{"compound": "α-Si3N4", "space_group": "P31c", "method": "DFT-PBEsol", "remark": "without LO-TO splitting", "highest Γ-point phonon frequency [cm-1]": 1013, "experiment": "highest zone-centre phonon = 1034 cm⁻¹ (powder, Raman spectroscopy at room temperature)"}
{"compound": "trigonal Ga5AlPSb5", "space_group": "P3m1", "method": "DFT-PBEsol", "remark": "without LO-TO splitting", "highest Γ-point phonon frequency [cm-1]": 336}
{"compound": "Ti3NiRh2", "space_group": "P4/mmm", "method": "PET-OMat-S (machine-learned potential)", "remark": "without LO-TO splitting", "highest Γ-point phonon frequency [cm-1]": 258}
{"compound": "tetragonal HfGe2SiO8", "space_group": "I-4m2", "method": "DFT-r2SCAN", "remark": "without LO-TO splitting", "highest Γ-point phonon frequency [cm-1]": 996}
{"compound": "rhombohedral GaAlPAs", "space_group": "R3m", "method": "DFT-HSE06", "remark": "without LO-TO splitting", "highest Γ-point phonon frequency [cm-1]": 430}
{"compound": "orthorhombic Mg2SO", "space_group": "Cmmm", "method": "DFT-r2SCAN", "remark": "without LO-TO splitting", "highest Γ-point phonon frequency [cm-1]": 549}
{"compound": "monoclinic Al3Sb2As", "space_group": "Cm", "method": "DFT-PBEsol", "remark": "without LO-TO splitting", "highest Γ-point phonon frequency [cm-1]": 344}
{"compound": "monoclinic HgZn2CdSSe3", "space_group": "Cm", "system": "ε_biax = -1.5% in the (001) plane", "method": "PET-OMat-S (machine-learned potential)", "remark": "without LO-TO splitting", "highest Γ-point phonon frequency [cm-1]": 261}